Calculated properties

Compound; Space group; Case; Functional; Result; lab value
AlGa3N4; Cm; -; HSE06; "calculated minimum direct band gap 3.71 eV; calculated fundamental gap including spin–orbit effects 3.70 eV"; "Al0.25Ga0.75N (alloy): optical gap 4.2 eV (film, nanostructure, 10 K, approximate absorption edge, waveguide layer in GaN quantum dot heterostructure, photoluminescence excitation); AlGa3N4 (alloy, P63mc): band gap 3.95 eV (film, 106 nm, 300 K, spectroscopic ellipsometry)"
AlNb3O9; Pmc21; -; r²SCAN; net spin moment 0.00 μB per atom; -
TiV3O8; P1; -; r2SCAN+U; net spin moment 0.25 μB per atom; -
AgPr2Si3; Imm2; -; r²SCAN; "hyperbolic window width ΔE 0.00 eV; CIELAB chroma 1; perceptual lightness L* 74; a* value 0.00; CIE 1976 colour parameter b* 1; minimum ħω_p over polarizations 2.84 eV"; -
B2DyRu; Pnma; -; linear response in r2SCAN; electron-phonon coupling constant λ 1.13; -
BaMg2(AsO4)2; R-3; -; DD-r2SCANH with spin-orbit coupling; calculated bandgap energy 7.70 eV; -
zinc-blende BN; -; -; r²SCAN; "high-frequency dielectric constant 4.46; lowest Γ-point optical vibrational wavenumber 1041 cm⁻¹; ω_max(Γ) with LO–TO splitting 1299 cm⁻¹"; electronic permittivity 4.5 (zincblende)
AgO2Sr; C2/m; -; HSE06; εs 13.9; -
Ca4Ge4In3; C2/m; -; r2SCAN, from the optical spectrum; Drude plasma energy ħω_p 2.77 eV; -
MgSe4Zn3; I-42m; -; an optimally tuned hybrid (PBE-based); "tuned short-range exact-exchange admixture 36.3 %; mean-square spread of the Wannier orbital chosen for optimal tuning 2.85 Å²"; -
Ba4O6Pd; R-3c; temperature: 300; Boltzmann equation in the hybrid HSE06; "average lattice thermal conductivity at 300 K from the Boltzmann transport equation (HSE06) 2.68 W m⁻¹ K⁻¹; smallest eigenvalue of κ_lat (HSE06, phonon BTE, T = 300 K) 2.48 W m⁻¹ K⁻¹; anisotropy factor κ_lat(max)/κ_lat(min) at T = 300 K from the BTE with the HSE06 hybrid functional 1.24; HSE06 mean relative line width of the phonon modes at 300 K from the Peierls-Boltzmann equation 2.41 %; coherence fraction κC/κL at 300 K (HSE06, BTE) 12.42 %"; -
As2CuMg4O10; P-1; -; r2SCAN+U; bulk modulus K 66 GPa; -